First-principles data

Calculations on stishovite (SiO₂) [P4₂/mnm] (at 8 GPa) with GW (G0W0 from PBE) yield a calculated bandgap of 8.4 eV. When SiO2 (P42/mnm) at ambient pressure is measured, the optical gap is 8.75 eV (single crystal, 290 K, optical absorption threshold). Calculations on ordered Cd₀.₅Zn₀.₅S [P4̄m2] with RPBE yield a calculated bandgap of 1.7 eV.